Simulation summary

HSE run on α-Si3N4 (P31c), +5.4% shear strain between [0001] and [11-20] finished: average nearest-neighbor distance ⟨dNN⟩ = 1.723 Å, minimum first-shell distance around Si = 1.704 Å, maximum first-shell bond length around silicon = 1.759 Å
AM05 run on La₆CoSn₂ (P-62m, #189), ε_biax = +0.75% in the (0001) plane finished: D(E) averaged from about 0.2 eV below to about 0.2 eV above EF = 1.395 states/eV per atom
r²SCAN run on W₂Au₁₀Zn₃Pd (Amm2, #38), ε_biax = -1% in the (001) plane finished: average volume per atom = 16 Å³/atom
r²SCAN run on Hg3Zn4Te7 (Cm) finished: hole effective mass (harmonic mean over directions) = 0.135 m_0, isotropic shear modulus μ (Hill approximation) = 19.51 GPa, Young's modulus (Voigt–Reuss–Hill average) = 51.18 GPa, ν (Hill average) = 0.312, vL (polycrystal) = 3.273 km/s
rVV10 run on InTe₂ (Cmcm, #63) finished: formation energy per atom = -0.2 eV atom⁻¹
r²SCAN run on Al₆NP₃As₂ (Pm, #6) finished: mean radius of the first coordination shell around the aluminum site = 2.300 Å
PBEsol+DMFT run on Y₂FeC (Immm, #71), ε_biax = -0.5% in the (001) plane finished: largest screened d-shell local moment in the paramagnetic phase = 0.664 μ_B, largest instantaneous d-electron local moment = 1.866 μ_B, effective mass enhancement = 1.603
r²SCAN run on BeCd₅Te₆ (P3m1, #156) finished: average volume per atom = 33 Å³/atom
GGA-PBEsol run on Mn₂Ga₃ (P-3m1, #164), ε_biax = -3.6% in the (0001) plane finished: D(E) averaged from about 0.2 eV below to about 0.2 eV above EF = 0.616 states/eV per atom, DOS spin polarization near EF = 24.21 %, maximum atom-resolved spin moment = 1.596 μ_B, strain energy = 41.33 meV atom⁻¹, average of the two in-plane principal stresses (tension taken as positive) = -13.76 GPa
PBEsol+DMFT run on IrCo₅ (P-62m, #189), shear strain of +2.4% between the [1-100] and [0001] directions finished: computed electronic band gap = 0.0 eV
r²SCAN run on Ag₂CdSiSe₃Te (Cm, #8), at a pressure of 0.5 GPa finished: average volume per atom = 27 Å³/atom
GGA-PBEsol run on Re₃PtS₄Te₄ (R3m, #160) finished: average volume per atom = 23 Å³/atom
GGA-PBEsol run on GaSeTe (P1, #1) finished: bulk modulus B = 35 GPa
HSE run on Pd₂NiSn (P4/nmm, #129) finished: C33 = 194.1 GPa, C44 = 76.87 GPa, ν (Hill average) = 0.379, vL (polycrystal) = 4.579 km/s, aggregate shear-wave velocity VS = 2.019 km/s, θD from elastic constants = 276.3 K
rev-vdW-DF2 run on W₄S₄Te₃Se (Cm, #8), ε_[010] = -2.4%, uniaxial finished: average volume per atom = 21 Å³/atom
GGA-PBEsol run on ilmenite nickel titanium oxide (R-3, #148), ε_[0001] = +2%, uniaxial finished: maximum atom-resolved spin moment = 1.492 μ_B, strain energy = 2.354 meV atom⁻¹, uniaxial stress (tension positive) = 4.061 GPa; vs expt.: unstrained NiTiO3 (R-3): ordered moment = 2.25 μB (powder, for Ni, neutron diffraction)
GGA-PBEsol run on WAu₅ (P-62m, #189), +2.4% biaxial strain parallel to (0001), zero out-of-plane strain finished: D(E) averaged from about 0.2 eV below to about 0.2 eV above EF = 0.594 states/eV per atom, strain energy = 25.02 meV atom⁻¹, average of the two in-plane principal stresses (tension taken as positive) = 9.307 GPa
HSE run on Zn2Ge2Sb3P (C2) finished: computed minimum direct energy gap = 0.808 eV
r²SCAN run on thortveitite-type indium disilicate, ε_biax = -4.5% in the (010) plane (remark: doubtful) finished: hole effective mass (harmonic mean over directions) = 2.295 m_0
optB86b-vdW run on cubic SrNbO₃, at a pressure of 10 GPa finished: D(E) averaged from about 0.2 eV below to about 0.2 eV above EF = 0.233 states/eV per atom
PET-OMat-S (machine-learned potential) run on Ru₄Pt (Immm, #71) (remark: without LO-TO splitting) finished: highest-frequency Γ mode without LO–TO splitting = 219 1/cm
GGA-PBEsol run on CsCrS2 (Immm), spins ferromagnetic finished: formation energy per atom = -0.9 eV atom⁻¹
HSE run on Cs4CuHgAs2 (C2/m) finished: computed electronic band gap = 0.0 eV
DD-RSH-CAM run on lead-tin yellow type I (I4/mmm, #139), keeping the Ba₂SnO₄ lattice finished: computed minimum direct energy gap = 3.635 eV